First-principles data

Task: estimate the MACE-MPA-0 (machine-learned potential) result for MoCrSi2 in P21.
Answer: mean atomic volume 13.8 Å^3/atom

Task: estimate the MACE-MPA-0 (machine-learned potential) result for MgCdSn2O6 in R3 (+1% biaxial strain in the (0001) plane).
Answer: mean atomic volume 12.7 Å^3/atom

Task: estimate the PBE+U result for monoclinic Cu₂GaAlO₄ in No. 12.
Answer: mean atomic volume 10.9 Å^3/atom

Task: estimate the DFT-LDA result for PbZnTe2 in R-3m (at 1 GPa).
Answer: mean atomic volume 27.0 Å^3/atom

Q: What does GGA-PBEsol give for In5AlP2Sb4 in P3m1?
A: The mean atomic volume is 31.0 Å^3/atom.

Q: What does DFT-LDA give for tetragonal Au₂PdIn in No. 123 (ε_biax = -2% in the (001) plane)?
A: The mean atomic volume is 16.6 Å^3/atom.

Q: What does MACE-MPA-0 (machine-learned potential) give for hcp Ir in No. 194?
A: The mean atomic volume is 14.4 Å^3/atom.
Experiment gives Ir (Fm-3m) a volume of 14.15 Å³/atom (diffraction).

Q: What does DFT-LDA give for IrHf2TaO8 in Cmm2?
A: The mean atomic volume is 11.6 Å^3/atom.

Task: estimate the GGA-PBEsol result for monoclinic YTaO₄ in No. 4.
Answer: mean atomic volume 11.7 Å^3/atom
Experiment gives YTaO4 (P2/c) a volume of 12.22 Å³/atom (diffraction).

Q: What does GGA-PBEsol give for CdCuS2 in P3m1?
A: The mean atomic volume is 20.5 Å^3/atom.

Task: estimate the PET-OMat-S (machine-learned potential) result for monoclinic CrGa₄ in No. 12 (remark: doubtful: it relaxed to a cell whose proportions differ from the given one's by over 8%).
Answer: mean atomic volume 15.2 Å^3/atom

Task: estimate the PET-OMAD-S (machine-learned potential) result for monoclinic Ta₂NbVO₁₀ in No. 6.
Answer: mean atomic volume 13.3 Å^3/atom

Task: estimate the GGA-PBEsol result for CsLuC2O6 in C2/c.
Answer: mean atomic volume 15.1 Å^3/atom

Task: estimate the rev-vdW-DF2 result for trigonal SnSSe in No. 156 (P3m1 ordered phase, 40% dissimilar pairs).
Answer: mean atomic volume 24.6 Å^3/atom

Q: What does r²SCAN give for orthorhombic PbZrO₃ in No. 38?
A: The mean atomic volume is 14.7 Å^3/atom.
In experiments on it, the volume is 14.36 Å³/atom (diffraction).

Q: What does r²SCAN give for zinc blende GaP?
A: The mean atomic volume is 20.3 Å^3/atom.
As measured, it has a volume of 20.24 Å³/atom (diffraction).

Q: What does MACE-MPA-0+D3(BJ) (machine-learned potential) give for monoclinic K₃GaSe₃ in No. 14 (ε_biax = -1.5% in the (010) plane)?
A: The mean atomic volume is 29.7 Å^3/atom.

Task: estimate the r²SCAN result for NbCoCu in Imma (+1.2% uniaxial strain along [001]).
Answer: mean atomic volume 13.4 Å^3/atom

Q: What does PET-MAD-S 1.6 (machine-learned potential) give for monoclinic Ta₂Se₃ in No. 11?
A: The mean atomic volume is 20.4 Å^3/atom.

Task: estimate the PET-OMat-S (machine-learned potential) result for L10 AuCu in No. 123 (ε_biax = -2% in the (001) plane).
Answer: mean atomic volume 14.8 Å^3/atom
Measurements on unstrained AuCu (P4/mmm) find a volume of 14.39 Å³/atom (diffraction).

Q: What does MACE-MPA-0 (machine-learned potential) give for rhombohedral TiTaCSi in No. 160?
A: The mean atomic volume is 13.5 Å^3/atom.

Task: estimate the GGA-PBEsol result for Ag2TaNbO6 in R3 (+1.5% biaxial strain in the (0001) plane).
Answer: mean atomic volume 12.1 Å^3/atom

Task: estimate the PBE+U result for orthorhombic K₂MnSn₂O₆ in No. 20.
Answer: mean atomic volume 19.7 Å^3/atom

Task: estimate the r²SCAN result for orthorhombic Hf₂ZrTi₂N₅ in No. 44.
Answer: mean atomic volume 10.9 Å^3/atom